Calculations on In2BiAs (I-42d) with HSE06+D3 yield an average volume per atom of 32 Å^3/atom.
Calculations on Nb2CS MAX phase (P63/mmc) with r²SCAN yield an average volume per atom of 14 Å^3/atom.
Calculations on MnZr23N12 (Pmm2) (no spin) with r²SCAN yield an average volume per atom of 16 Å^3/atom.
With HSEsol, we obtain for MgGeTeO6 (P42nm) an average volume per atom of 10 Å^3/atom.
Calculations on alpha-Ti (P63/mmc) with r²SCAN+rVV10 yield an average volume per atom of 17 Å^3/atom. As measured, it has a volume of 17.66 Å³/atom (diffraction).
With r²SCAN+rVV10, we obtain for CuSb3 (R-3m) an average volume per atom of 24 Å^3/atom.
Calculations on SrMg2Ag4 (I4/mmm) with r²SCAN+rVV10 yield an average volume per atom of 21 Å^3/atom.
Calculations on Ag3AuGa20S32 (I-42m) with HSE yield an average volume per atom of 22 Å^3/atom.
Calculations on Ho3CrO6 (R-3) with r²SCAN+U yield an average volume per atom of 13 Å^3/atom.
With r²SCAN, we obtain for Er5S7 (C2/m) an average volume per atom of 22 Å^3/atom.
With r²SCAN0, we obtain for Sc8MoSi7O28 (Cm) an average volume per atom of 12 Å^3/atom.
Calculations on D023 HfAl3 with r²SCAN yield an average volume per atom of 17 Å^3/atom.
Calculations on rhombohedral Fe-I boracite (Fe3B7O13I) with r²SCAN yield an average volume per atom of 10 Å^3/atom. In the lab, Fe3B7O13I (F-43c) shows a volume of 9.52 Å³/atom (diffraction).
Calculations on Ag2ZnSnTe2Se2 (C2) with r²SCAN+rVV10 yield an average volume per atom of 29 Å^3/atom.
Calculations on CSe15O32 (Cm) with HSE06+D3 yield an average volume per atom of 14 Å^3/atom.
Calculations on LaMg11Hg (C2/m) with BEEF-vdW yield an average volume per atom of 24 Å^3/atom.
With r²SCAN, we obtain for Zn35MoO36 (Cm) an average volume per atom of 12 Å^3/atom.
With r²SCAN+rVV10, we obtain for SnSO4 (Pnma) an average volume per atom of 14 Å^3/atom. As measured, it has a volume of 13.87 Å³/atom (diffraction).
With r²SCAN, we obtain for Mg8Al15RuO32 (R-3m) an average volume per atom of 10 Å^3/atom.
Calculations on Ga3AsTeSe2 (Cm) with r²SCAN+rVV10 yield an average volume per atom of 25 Å^3/atom.
Calculations on Ce5Ru3Al2 (P1) with r²SCAN yield an average volume per atom of 23 Å^3/atom.
Calculations on ScPdZn2 (Fm-3m) with r²SCAN yield an average volume per atom of 15 Å^3/atom.
With HSE, we obtain for CaAl2S4 (Fddd) an average volume per atom of 22 Å^3/atom.
With r²SCAN, we obtain for Dy4Te3S4 (C2/m) an average volume per atom of 28 Å^3/atom.
With rev-vdW-DF2, we obtain for Bi4Sb2Te3 (P-3m1) an average volume per atom of 34 Å^3/atom.
With r²SCAN, we obtain for L12 CrPd3 an average volume per atom of 15 Å^3/atom.
With r²SCAN, we obtain for Er2(SeO3)3 (P-1) an average volume per atom of 15 Å^3/atom. Measurements on it find a volume of 14.99 Å³/atom (diffraction).
Calculations on hcp Mg (P63/mmc) with r²SCAN+rVV10 yield an average volume per atom of 22 Å^3/atom. Experiment gives Mg (P63/mmc) a volume of 23.24 Å³/atom (diffraction).
With optB88-vdW, we obtain for Ba2Bi (I4/mmm) an average volume per atom of 44 Å^3/atom.
Calculations on Sr2ZnN2 (I4/mmm) with r²SCAN yield an average volume per atom of 19 Å^3/atom. When Sr2ZnN2 (I4/mmm) is measured, the volume is 19.24 Å³/atom (diffraction).
With r²SCAN+rVV10, we obtain for BaLa2ZnO5 (I4/mcm) an average volume per atom of 15 Å^3/atom. In the lab, it shows a volume of 15.37 Å³/atom (diffraction).
With HSE, we obtain for SrAgO2 (C2/m) an average volume per atom of 15 Å^3/atom.